Calculated properties

rhombohedral Nb-Ru compound Nb2Ru3 in R-3m; revTPSS (remark: doubtful: it includes the strain energy of another functional's geometry); E_f 0.17 eV/atom
trigonal titanium molybdenum nitride (TiMoN2) in P3m1; DFT-PBE; magnetization M 0.06 μ_B/atom
tetragonal ordered CdS0.5Se0.5 in P-4m2, +2% uniaxial strain along [100], other dimensions held; MS2; computed direct gap Eg,dir 0.962 eV
rhombohedral MgGeN2 in R-3m, -1.6% uniaxial strain along [0001]; HSEsol; computed VBM–CBM gap 3.50 eV [lab value: MgGeN2 (Pna21): band gap 4.28 eV (film, optical transmittance)]
SiGe5N8 in I-4, +1.5% biaxial strain in the (001) plane, other dimensions held; DFT-PBE (remark: doubtful); mh* (harmonic average over directions) 1.511 mₑ
sodium chloride (NaCl); HSE06@PBE; computed VBM–CBM gap 6.50 eV [lab value: band gap 8.6 eV (298 K)]
Fe2AsI, sheet; DFT-PBEsol; density of states N(E) averaged over approximately EF ± 0.2 eV 0.705 states/eV per atom; degree of spin polarisation around EF 19.68 %; highest spin moment of any atom 2.302 μ_B
trigonal Pb3S2Se in P-3m1, -2% biaxial strain in the (0001) plane; DFT-PBEsol; volume per atom 26.1 A^3/atom